First-principles data

Ti4InGeN2 (P-6m2), O substituting for N, 1 in 8
functional: r2SCAN+rVV10
density of states within about 0.4 eV of the Fermi level: 0.548 states/eV per atom

Nb3Rh7 (C2/m), (100) surface, 6.9 Å film
functional: OFR2
calculated band gap: 0.0 eV

AgFeO2, thin (001)-oriented layer, film thickness ~10 Å, plane indexed on the ordered lattice, Cu replacing the outermost Ag atoms
functional: DFT-PBEsol
net magnetic moment: 0.8 μB per atom

Ga2Al3P4As (Imm2), (010) surface, 7.8 Å film
functional: DFT (r2SCAN)
ionization potential: 5.8 eV

Zr3O (P6_322), substitutional H on the O site, substituted fraction x = 1/6
functional: DFT-PBEsol
substitution energy: 5.3 eV

CrN (I4/mmm), substitutional Ti on the Cr site, substituted fraction x = 1/16
functional: DFT (r2SCAN)
remark: doubtful: the moment doesn't fit the electron count, so bands are partly filled on this k-mesh
net spin moment of the cell: 3.194 μB
largest spin moment on one atom: 2.503 μB

Ta4AuC2As (P-6m2)
functional: DFT (r2SCAN)
density of states within about 0.4 eV of the Fermi level: 0.341 states/eV per atom

ordered Sn0.25Ge0.75(100) (P2/m), H-terminated 13.6 Å slab
functional: WC
remark: doubtful: a label or description may not fit the structure that was computed
calculated band gap: 0.0 eV

Rh5Si3 (Pbam)
functional: DFT (r2SCAN)
lattice constant a: 5.354 Å
lattice constant b: 10.24 Å
lattice constant c: 3.866 Å
density: 9.379 g/cm³
mean distance to the nearest neighbour: 2.366 Å
shortest distance between two atoms: 2.339 Å
observed: a = 5.32, b = 10.13, c = 3.9 Å (X-ray diffraction, on the paper's own axes), density = 9.47 g/cm³ (Rh5Ge3 type)

SrCaAuAl (Amm2), (010) surface, 6.5 Å film
functional: r2SCAN+SOC
remark: doubtful: it includes the strain energy of another functional's geometry
surface energy: 0.7 J/m²

WRh3 (P6_3/mmc), substitutional Lu on the W site, substituted fraction x = 1/6
functional: DFT (r2SCAN)
density of states within about 0.4 eV of the Fermi level: 0.658 states/eV per atom

FeVO4 (I-4m2)
functional: rev-vdW-DF2
largest spin moment on one atom: 3.702 μB
observed: FeVO4 (P-1): ordered moment = 4.51 μB (for Fe, the largest of three sites, along the ellipse's major axis, at 2 K, by neutron diffraction)